Calculated properties

| Crystal | Space group | System | Theory | Remark | Result | measured |
|---|---|---|---|---|---|---|
| Rb3BAs2 | C2/c, No. 15 | at 1.5 gigapascals | r2SCAN meta-GGA | - | calculated E_gap 1.98 eV | - |
| Ag2CdZrTe4 | I-42m, No. 121 | - | HSE06 hybrid DFT | doubtful | average electron effective mass 0.48 mₑ | - |
| AuCrO2 | Cmcm, No. 63 | - | SOGGA | - | calculated E_gap 0.68 eV | - |
| AlSeCl7 | P1, No. 1 | at 6 gigapascals | rVV10 | - | calculated smallest direct gap 2.632 eV | - |
| NbWAl | Imma | - | vdW-DF-cx | - | average volume per atom 16.5 A^3/atom | - |
| ScGaAu2O6 | P2/m, No. 10 | - | DFT (PBEsol) | - | polycrystalline P-wave velocity 5.404 km/s; polycrystalline shear wave velocity 2.723 km/s; θD from the mean sound velocity 395.9 K | - |
| Nb2Mo3 | Fmmm | - | DFT-LDA | - | calculated E_gap 0.00 eV | - |
| BaCaBiBr | R-3m, No. 166 | - | r2SCAN meta-GGA | - | formation energy per atom -1.71 eV atom⁻¹ | - |
| ScRhPd2 | P4/mmm, No. 123 | - | MS-B86bl | - | average volume per atom 15.4 A^3/atom | - |
| SrCo2O3 | Cmmm, No. 65 | - | HSE06 hybrid DFT | doubtful: the cell isn't fully relaxed | average volume per atom 13.2 A^3/atom | - |
| SnGe6C | Cm, No. 8 | - | DFT (PBEsol) | - | formation energy per atom 0.29 eV atom⁻¹ | - |
| ReRh2 | Cmcm | -2% biaxial strain in the (010) plane | DFT (PBEsol) | without LO-TO splitting | highest phonon wavenumber at q = 0 (without LO–TO splitting) 292 cm^-1 | - |
| SnGeTiO6 | P312 | on the lattice of SnGeSiO6 | LAK | - | calculated smallest direct gap 3.816 eV | - |
| zinc-blende magnesium selenide | F-43m, No. 216 | (001) plane strained biaxially by +2.4%, remaining dimensions unchanged | PET-OMAD-S (machine-learned potential) | - | E_strained − E_unstrained 8.434 meV/atom; average in-plane normal stress (+ tensile, − compressive) 2.083 GPa | - |
| GaAlN2 | Pmmn, No. 59 | at 4 gigapascals | DFT (PBEsol) | - | average volume per atom 8.7 A^3/atom | - |
| AuSn | P21/m | - | optPBE-vdW | - | average volume per atom 23.4 A^3/atom | AuSn (P63/mmc): volume 22.35 Å³/atom (diffraction) |
| CaCu2SiSe4 | I-42m, No. 121 | - | r2SCAN+D4 | without LO-TO splitting | highest phonon wavenumber at q = 0 (without LO–TO splitting) 415 cm^-1 | - |
| Cd3HgSe4 | R3m, No. 160 | - | r2SCAN meta-GGA | without LO-TO splitting | highest phonon wavenumber at q = 0 (without LO–TO splitting) 193 cm^-1 | - |
| In2Ge2Te7 | Fd-3m | - | r2SCAN meta-GGA | without LO-TO splitting | highest phonon wavenumber at q = 0 (without LO–TO splitting) 148 cm^-1 | - |
| CuAgHgSnS4 | I-4, No. 82 | - | vdW-DF3-opt1 | - | average volume per atom 22.6 A^3/atom | - |
| TiTaAgC | R3m, No. 160 | - | PET-MAD-S 1.6 (machine-learned potential) | without LO-TO splitting | highest phonon wavenumber at q = 0 (without LO–TO splitting) 676 cm^-1 | - |
| In2GaAs2Sb | P-3m1 | +3.38% shear strain between [0001] and [1-100] | HISS+SOC | - | D(E) averaged from about 0.2 eV below to about 0.2 eV above EF 0.407 states/eV per atom | - |
| Mn4GaAl | Cmmm, No. 65 | (001) biaxial strain, ε = -1.2% | HSE06 hybrid DFT | - | calculated E_gap 0.00 eV | - |
| Y2PtTe | R-3m, No. 166 | - | r2SCAN meta-GGA | - | ρ0λ within the basal plane 28.75 10⁻¹⁶ Ω m²; ρλ figure of merit for c-axis transport 18.86 10⁻¹⁶ Ω m² | - |